crystal, symmetry, case, experiment, theory, volume [Å³ per atom]
Bi2Ti4O11, C2/m, -1% uniaxial strain along [010], unstrained Bi2Ti4O11 (C2/m): volume 12.24 Å³/atom (diffraction), GGA-PBEsol, 12
BaP2, I41/amd, -, -, GGA-PBEsol, 24
Zr4CdGa, I422, -1% uniaxial strain along [110], -, HSEsol+SOC, 21
ordered Zn0.5Cd0.5SnPAs, C2, +1% uniaxial strain along [001], -, r²SCAN, 25
TiFeNiAl, F-43m, -, -, PET-OMat-S (machine-learned potential), 13
ScHfTi2C4, P2/m, -, -, SevenNet-l3i5 (machine-learned potential), 11
Pb2TeSe4S2, C2, -, -, r2SCAN+rVV10, 26
NbZr2SiC4, P3m1, -, -, r2SCAN+D3(BJ), 14
MgCd2S3, I-4m2, -, -, GGA-PBEsol, 24
LiNbO3-type ZnGeO3, R3c, -, -, rigid-ion Morse (force field), 9
B3N2As, P3m1, at 2 GPa, -, r²SCAN, 8
NaSr2LaSe4, P2/m, -, -, GGA-PBEsol, 29